Computed values

Formula; Space group; System; Functional; Remark; Result; experiment
cubic ZnY3N; Pm-3m; -; PET-MAD-S 1.6 (machine-learned potential); -; ΔHf -0.9 eV/atom; -
monoclinic ordered K0.5Na0.5TlI2; P2/m; +3% uniaxial strain along [100]; HSE06; -; calculated bandgap energy 3.5 eV; -
rhombohedral graphite (C); R-3m; +1% uniaxial strain along [11-20]; TASK; doubtful: so small a gap may close between the k-points; calculated bandgap energy 0.0 eV; unstrained C (diamond, Fd-3m): band gap 5.4 eV (0 K)
trigonal BaRhPO6; P312; -; LDA; -; maximum atom-resolved spin moment 0.000 μ_B; -
rhombohedral SbSeCl; R3m; -; rev-vdW-DF2; -; average volume per atom 28 Å^3/atom; -
LiGaTe2; I4/mcm; -; PBEsol; without LO-TO splitting; maximum zone-center phonon frequency (no LO-TO splitting) 228 cm-1; LiGaTe2 (I-42d): highest zone-centre phonon 340 cm⁻¹ (Raman and infrared spectra)
tetragonal LaNiCuSi2; I-4m2; on the lattice of ZrNiCuSi2; BLYP; -; DOS within ~0.2 eV of EF 0.553 states/eV per atom; -
triclinic Hg3As2Br2; P-1; -; r²SCAN+D3(BJ)-ATM+SOC; -; effective mass of electrons 0.34 m_0; -
cubic La2CuGe; Fm-3m; -; r2SCAN; -; ΔHf -0.5 eV/atom; -
tetragonal Cu3Al3SiSe8; P-4; -; evGW@r²SCAN; -; calculated bandgap energy 2.6 eV; -
zinc-blende BP; F-43m; +2% uniaxial strain along [110], other dimensions held; optPBE-vdW; -; "E_strain 5.375 meV atom⁻¹; uniaxial stress σ (positive in tension) 7.235 GPa"; -
tetragonal TiTaWAg; P4mm; -; MACE-MPA-0 (machine-learned potential); -; "elastic tensor component C44 75.70 GPa; Poisson's ratio (Hill) 0.318; aggregate compressional wave velocity VP 4.300 km/s; polycrystalline transverse sound velocity 2.221 km/s; Debye temperature derived from elastic moduli 286.7 K"; -